| Compound | Symmetry | System | Functional | Result | experiment |
|---|---|---|---|---|---|
| Ni3AgCu2Sn2 | Cmmm | neutral Sn monovacancy (V_Sn) (site 1 of 2), cell size N_atoms = 32 | DFT (PBE) | density of states within about 0.4 eV of the Fermi energy 0.559 states/eV per atom | - |
| CuPt-type PtAg | - | Li substitutional on Ag (Li_Ag), with 6.25% lithium | vdW-DF2 | density of states within about 0.4 eV of the Fermi energy 0.466 states/eV per atom | - |
| PdRu | C2/m | - | PW91 | density of states within about 0.4 eV of the Fermi energy 1.338 states/eV per atom | - |
| L10 NiPt | P4/mmm | - | DFT (PBEsol) | density of states within about 0.4 eV of the Fermi energy 1.457 states/eV per atom; spin polarisation of the electronic states near the Fermi level -34.91 %; largest atomic spin magnetic moment 0.674 μB; ħω_p (directional average) 7.065 eV; Drude ħω_p (ab-plane component) 7.184 eV; intraband plasma energy for polarisation parallel to the c axis 6.819 eV | Ni0.5Pt0.5 (alloy, Fm-3m): ordered moment 0.28 μB (for Ni, magnetic diffuse neutron scattering) |
| ZrMoS4 | P-6m2 | Nb substitutional on Mo (Nb_Mo), with 25% niobium | optB86b-vdW | density of states within about 0.4 eV of the Fermi energy 0.317 states/eV per atom | - |
| pyrite-type nickel disulfide | Pa-3 | - | DFT (r2SCAN) | density of states within about 0.4 eV of the Fermi energy 0.700 states/eV per atom | - |
| Ta3AlC2 | P63/mmc | - | vdW-DF2 | density of states within about 0.4 eV of the Fermi energy 0.211 states/eV per atom | - |
| Y4Pt4SnGe3 | P-43m | - | DFT (LDA) | density of states within about 0.4 eV of the Fermi energy 0.952 states/eV per atom | - |